## tetragonal IrGa3 [P42/mnm, no. 136]
PET-OMat-S (machine-learned potential) results
volume: 18.5 Å³ per atom

## cubic NaBaCeAsO6 [F-43m, no. 216]
DFT (PBEsol) results
volume: 13.5 Å³ per atom

## monoclinic TaW5N6 [Cm, no. 8]
DFT (PBE) results
volume: 10.4 Å³ per atom

## sphalerite (zinc sulphide)
CHGNet 0.3.0 (machine-learned potential) results
volume: 20.2 Å³ per atom
experimental value: volume = 19.78 Å³/atom (diffraction)

## tetragonal cerium dioxide (CeO2) [I41/amd, no. 141]
DFT-LDA results
volume: 17.3 Å³ per atom
experimental value: CeO2 (Fm-3m): volume = 13.19 Å³/atom (295 K, diffraction)

## tetragonal BaSrHfZrO6 [P4/nmm, no. 129]
r2SCAN+D3(BJ)-ATM results
volume: 14.3 Å³ per atom

## rutile SnO2 [P42/mnm], +3% biaxial strain in the (001) plane
DFT (PBE) results
volume: 13.4 Å³ per atom
experimental value: unstrained SnO2 (P42/mnm): volume = 11.92 Å³/atom (diffraction)

## Sn4S3Se5 [Cm], -1% biaxial strain in the (100) plane
PBE+D3(BJ) results
volume: 24.3 Å³ per atom